DFT results

When unstrained Mg2Pb (Fm-3m) is measured, the volume is 26.62 Å³/atom (diffraction). EAM (force field) gives antifluorite magnesium plumbide (ε_[001] = -3%, uniaxial) an atomic volume of 30.6 Å³/atom.
GGA-PBE predicts that IrCuAl4 [P4/mmm, no. 123] (remark: doubtful: the k-mesh, or the interpolation on it, may be too coarse) has a density of electronic states g(E) within roughly 0.2 eV on either side of the Fermi level of 0.414 states/eV per atom.